Simulation summary

| Crystal | Space group | Case | Functional | Remark | Result | lab value |
|---|---|---|---|---|---|---|
| K3AgCr2O8 | No. 164 | - | PET-OMat-S+D3(BJ) (machine-learned potential) | - | single-crystal elastic constant C44 8.35 GPa; ν_H 0.345; longitudinal sound speed in the polycrystalline material 3.927 km s⁻¹; S-wave velocity of the polycrystalline material 1.910 km s⁻¹; Debye temperature from elastic wave velocities 253.6 K | - |
| LuIn2Al | No. 123 | on the lattice of LuIn2Ga | PET-MAD-S 1.6 (machine-learned potential) | - | single-crystal elastic constant C44 36.32 GPa; ν_H 0.263; longitudinal sound speed in the polycrystalline material 3.667 km s⁻¹; S-wave velocity of the polycrystalline material 2.081 km s⁻¹; Debye temperature from elastic wave velocities 246.8 K | - |
| NiSi2 | No. 225 | - | optB88-vdW | - | single-crystal elastic constant C44 61.17 GPa; ν_H 0.349; longitudinal sound speed in the polycrystalline material 6.410 km s⁻¹; S-wave velocity of the polycrystalline material 3.087 km s⁻¹; Debye temperature from elastic wave velocities 432.4 K | - |
| Mg4Sb2O9 | P-3c1 | - | PET-MAD-S 1.6 (machine-learned potential) | - | single-crystal elastic constant C44 89.29 GPa; ν_H 0.248; longitudinal sound speed in the polycrystalline material 7.465 km s⁻¹; S-wave velocity of the polycrystalline material 4.321 km s⁻¹; Debye temperature from elastic wave velocities 646.0 K | - |
| wurtzite AlP | - | - | GFN1-xTB (tight binding) | - | single-crystal elastic constant C44 30.79 GPa; ν_H 0.269; hardness (Vickers, empirical estimate) 5.572 GPa; longitudinal sound speed in the polycrystalline material 7.224 km s⁻¹; S-wave velocity of the polycrystalline material 4.062 km s⁻¹; Debye temperature from elastic wave velocities 483.8 K | AlP (F-43m): Debye temperature 687 K (300 K); AlP (zincblende, F-43m): Knoop hardness 500 kgf/mm² (300 K) |
| SrGe2Si2 | P-3m1 | - | MACE-MPA-0 (machine-learned potential) | - | single-crystal elastic constant C44 30.45 GPa; ν_H 0.361; longitudinal sound speed in the polycrystalline material 3.930 km s⁻¹; S-wave velocity of the polycrystalline material 1.834 km s⁻¹; Debye temperature from elastic wave velocities 216.5 K | - |
| In4PAs3 | No. 160 | - | GFN1-xTB (tight binding) | - | single-crystal elastic constant C44 13.24 GPa; ν_H 0.371; hardness (Vickers, empirical estimate) 2.394 GPa; longitudinal sound speed in the polycrystalline material 3.792 km s⁻¹; S-wave velocity of the polycrystalline material 1.719 km s⁻¹; Debye temperature from elastic wave velocities 190.8 K | - |
| PtSn | No. 221 | on the lattice of CoSn | LDA | - | single-crystal elastic constant C44 118.6 GPa; ν_H 0.442 | - |
| K2Na2OI2 | No. 139 | - | SevenNet-l3i5 (machine-learned potential) | - | single-crystal elastic constant C44 5.26 GPa; ν_H 0.317; longitudinal sound speed in the polycrystalline material 3.025 km s⁻¹; S-wave velocity of the polycrystalline material 1.566 km s⁻¹; Debye temperature from elastic wave velocities 163.7 K | - |
| TlAlPAs | No. 156 | - | RPBE | doubtful | single-crystal elastic constant C44 22.96 GPa; ν_H 0.284; longitudinal sound speed in the polycrystalline material 4.023 km s⁻¹; S-wave velocity of the polycrystalline material 2.208 km s⁻¹; Debye temperature from elastic wave velocities 245.9 K | - |
| rocksalt VN | No. 225 | - | PBE | - | single-crystal elastic constant C44 129.9 GPa; ν_H 0.281; longitudinal sound speed in the polycrystalline material 9.308 km s⁻¹; S-wave velocity of the polycrystalline material 5.138 km s⁻¹; Debye temperature from elastic wave velocities 828.3 K | Debye temperature 420 K (calorimetric); VN (Fm-3m): C44 133 GPa (film, line-focus acoustic microscopy), Poisson's ratio 0.256 (film, VRH average of measured elastic constants) |
| HfNb3N4 | No. 187 | - | PET-OMAD-S (machine-learned potential) | - | single-crystal elastic constant C44 153.4 GPa | - |
| W | Im-3m | - | r²SCAN | - | single-crystal elastic constant C44 152.1 GPa; ν_H 0.285; longitudinal sound speed in the polycrystalline material 5.287 km s⁻¹; S-wave velocity of the polycrystalline material 2.897 km s⁻¹; Debye temperature from elastic wave velocities 381.9 K | C44 160.6 GPa (bcc, 298 K), Poisson's ratio 0.28 (wire), longitudinal speed of sound 5.41 km/s (bulk (plate) velocity, drawn), transverse speed of sound 2879 m/s, or 2.879 km/s (bcc, polycrystal), Debye temperature 310 K (3-layer polytype, calorimetric, Debye curve fitted where Cm = half of 3R) |
| Ti3CN2 | P-3m1 | - | MACE-MPA-0 (machine-learned potential) | - | single-crystal elastic constant C44 209.1 GPa; ν_H 0.213; longitudinal sound speed in the polycrystalline material 10.11 km s⁻¹; S-wave velocity of the polycrystalline material 6.106 km s⁻¹; Debye temperature from elastic wave velocities 940.6 K | - |
| B2NP | No. 187 | - | GFN1-xTB (tight binding) | doubtful: it relaxed to a cell whose proportions differ from the given one's by over 8% | single-crystal elastic constant C44 4.22 GPa; ν_H 0.420 | - |
| Rh | - | - | LDA | - | single-crystal elastic constant C44 230.0 GPa; ν_H 0.257; longitudinal sound speed in the polycrystalline material 6.670 km s⁻¹; S-wave velocity of the polycrystalline material 3.814 km s⁻¹; Debye temperature from elastic wave velocities 532.9 K | C44 184 GPa (fcc, 300 K), Poisson's ratio 0.26 (polycrystal, 295 K), longitudinal speed of sound 6190 m/s, or 6.19 km/s, transverse speed of sound 3470 m/s, or 3.47 km/s, Debye temperature 480 K (compiled low-temperature limit) |
| Mn2HfTiO6 | No. 146 | - | SevenNet-0 (machine-learned potential) | - | single-crystal elastic constant C44 37.21 GPa; ν_H 0.351; longitudinal sound speed in the polycrystalline material 5.827 km s⁻¹; S-wave velocity of the polycrystalline material 2.792 km s⁻¹; Debye temperature from elastic wave velocities 409.5 K | - |
| Mg2Pt | No. 180 | - | PET-OMat-S (machine-learned potential) | - | single-crystal elastic constant C44 19.57 GPa; ν_H 0.319; longitudinal sound speed in the polycrystalline material 4.127 km s⁻¹; S-wave velocity of the polycrystalline material 2.127 km s⁻¹; Debye temperature from elastic wave velocities 265.0 K | - |
| HgZn2SeTe2 | No. 156 | - | Stillinger-Weber (force field) | - | single-crystal elastic constant C44 19.58 GPa; ν_H 0.328; longitudinal sound speed in the polycrystalline material 3.501 km s⁻¹; S-wave velocity of the polycrystalline material 1.771 km s⁻¹; Debye temperature from elastic wave velocities 194.0 K | - |
| Ga7Sb2As5 | No. 160 | - | SevenNet-l3i5 (machine-learned potential) | - | single-crystal elastic constant C44 23.66 GPa; ν_H 0.291; hardness (Vickers, empirical estimate) 3.936 GPa; longitudinal sound speed in the polycrystalline material 4.136 km s⁻¹; S-wave velocity of the polycrystalline material 2.244 km s⁻¹; Debye temperature from elastic wave velocities 253.8 K | - |
| Hg7S5Se2 | No. 119 | - | PET-MAD-S 1.6+D3(BJ) (machine-learned potential) | - | single-crystal elastic constant C44 18.17 GPa; ν_H 0.402; longitudinal sound speed in the polycrystalline material 3.021 km s⁻¹; S-wave velocity of the polycrystalline material 1.226 km s⁻¹; Debye temperature from elastic wave velocities 138.2 K | - |
| Ge4S7Se | No. 160 | - | SevenNet-l3i5 (machine-learned potential) | - | single-crystal elastic constant C44 21.49 GPa | - |
| Au2AgSn | No. 187 | - | SevenNet-l3i5 (machine-learned potential) | - | single-crystal elastic constant C44 10.13 GPa; ν_H 0.479 | - |
| Ru2Co2PdSi10 | No. 160 | - | MACE-MPA-0 (machine-learned potential) | - | single-crystal elastic constant C44 44.38 GPa; ν_H 0.431; longitudinal sound speed in the polycrystalline material 5.981 km s⁻¹; S-wave velocity of the polycrystalline material 2.080 km s⁻¹; Debye temperature from elastic wave velocities 288.9 K | - |
| Al4Se3S | P3m1 | - | PET-OMAD-S+D3(BJ) (machine-learned potential) | - | single-crystal elastic constant C44 14.23 GPa; ν_H 0.254 | - |
| InGa4P4Sb | No. 160 | - | MACE-MPA-0 (machine-learned potential) | - | single-crystal elastic constant C44 30.87 GPa; ν_H 0.288; hardness (Vickers, empirical estimate) 4.952 GPa; longitudinal sound speed in the polycrystalline material 4.957 km s⁻¹; S-wave velocity of the polycrystalline material 2.706 km s⁻¹; Debye temperature from elastic wave velocities 312.8 K | - |
| Cu | Fm-3m | - | PBE | - | single-crystal elastic constant C44 77.30 GPa; ν_H 0.340; longitudinal sound speed in the polycrystalline material 4.847 km s⁻¹; S-wave velocity of the polycrystalline material 2.386 km s⁻¹; Debye temperature from elastic wave velocities 347.8 K | C44 75 GPa (from elastic measurements), Poisson's ratio 0.33 (fcc, polycrystal), longitudinal speed of sound 4800 m/s (ultrasound), transverse speed of sound 2.27 km/s (298 K, rolled), Debye temperature 343 K (compiled low-temperature limit) |
| K2NiCl4 | No. 123 | - | PET-OMat-S+D3(BJ) (machine-learned potential) | - | single-crystal elastic constant C44 11.19 GPa; ν_H 0.226; longitudinal sound speed in the polycrystalline material 3.553 km s⁻¹; S-wave velocity of the polycrystalline material 2.114 km s⁻¹; Debye temperature from elastic wave velocities 230.0 K | - |
| La4FeRu3Si4 | No. 121 | - | SevenNet-l3i5 (machine-learned potential) | - | single-crystal elastic constant C44 20.90 GPa | - |
| Pt6InBi | No. 123 | - | PET-MAD-S 1.6 (machine-learned potential) | - | single-crystal elastic constant C44 70.35 GPa; ν_H 0.352; longitudinal sound speed in the polycrystalline material 3.728 km s⁻¹; S-wave velocity of the polycrystalline material 1.780 km s⁻¹; Debye temperature from elastic wave velocities 232.1 K | - |
| SrZrN2 | R-3m | - | PET-OMat-S (machine-learned potential) | - | single-crystal elastic constant C44 91.40 GPa; ν_H 0.213; longitudinal sound speed in the polycrystalline material 6.962 km s⁻¹; S-wave velocity of the polycrystalline material 4.202 km s⁻¹; Debye temperature from elastic wave velocities 564.0 K | - |
| InB2PAs2 | No. 156 | - | MACE-MPA-0 (machine-learned potential) | - | single-crystal elastic constant C44 23.46 GPa; ν_H 0.341; hardness (Vickers, empirical estimate) 4.365 GPa; longitudinal sound speed in the polycrystalline material 4.845 km s⁻¹; S-wave velocity of the polycrystalline material 2.380 km s⁻¹; Debye temperature from elastic wave velocities 308.2 K | - |